DFT results

Calculations on Ta2CoMo6 (C2/m) with HSE06 yield a net spin moment of 0.27 μ_B/atom. Calculations on NbVO5 (P4/nmm) with HSE06 yield a calculated lowest direct bandgap of 3.133 eV. With PBEsol, we obtain for Al5WCo4 (P4/mmm) a minimum optical phonon frequency ω_min at the Γ point (imaginary modes negative) of 79.12 cm^-1. With mBEEF, we obtain for Ge2MnTe4 (R-3m) ((0001)-plane biaxial strain: +1.5%) a N(E) within ~0.2 eV of EF of 0.417 states/eV per atom, a near-EF spin polarization of 57.53 % and a max. atomic spin moment ms of 3.985 μB. Calculations on FePd2PtNi4 (P2/m) with EAM (force field) yield a modulus of rigidity (Hill average) of 51.99 GPa, an E_Hill of 142.0 GPa, a max. Γ phonon freq. (computed cell) of 271.6 cm^-1, a total energy with respect to the Pmmm-ordered phase of 2.539 meV per atom, a Hill-averaged Poisson ratio of 0.365 and an aggregate compressional wave velocity VP of 4.571 km s⁻¹. Calculations on AlCu3Ni3Ir (R3m) with PET-OMat-S (machine-learned potential) yield a minimum optical phonon frequency ω_min at the Γ point (imaginary modes negative) of 84.61 cm^-1. Calculations on Rh3W (P6_3/mmc) with PBEsol yield a mean atomic volume of 13.9 Å^3/atom. Experiment gives it a volume of 14.00 Å³/atom (diffraction). Calculations on Mn7Si (Fm-3m) with PBEsol (remark: doubtful) yield a mean atomic volume of 10.9 Å^3/atom. With SevenNet-0 (machine-learned potential), we obtain for GdBaO6I (P312) a modulus of rigidity (Hill average) of 29.99 GPa, an E_Hill of 78.87 GPa, a second-order elastic constant C11 of 151.1 GPa, a second-order elastic constant C12 of 86.96 GPa, a second-order elastic constant C13 of 41.45 GPa and a second-order elastic constant C33 of 70.94 GPa. Calculations on arsenic dioxide (AsO2) (C2/m) with optPBE-vdW yield a calculated energy band gap of 2.60 eV. With PBEsol+SOC, we obtain for Co3Pd5 (P4/mmm) a N(E) within ~0.2 eV of EF of 1.046 states/eV per atom, a max. atomic spin moment ms of 1.962 μB and a maximum magnitude of the site-projected orbital moment of 0.102 μB. With HSE06, we obtain for In2Sc2P3F3 (C2) (uniaxially strained by +3% along [010], zero transverse strain) a calculated energy band gap of 1.28 eV. Calculations on Sr4GeS5 (I4/m) with HSE06 yield a formation energy per atom of -1.82 eV atom⁻¹. Calculations on ilmenite nickel titanium oxide (R-3) (uniaxially strained by -1% along [0001]) with HSE06 yield a calculated energy band gap of 4.06 eV. With r2SCAN, we obtain for IrTa7 (Im-3m) a density ρ of 17.47 g/cm3, a nearest-neighbor distance averaged over all atoms of 2.824 Å, an a-axis lattice constant of 6.521 Å and an average Ir-site bond length (8 nearest neighbors) of 2.824 Å. Calculations on Al2Sc2Li4Se3S5 (P1) with r2SCAN yield a directionally averaged hole effective mass (harmonic mean) of 1.725 m0.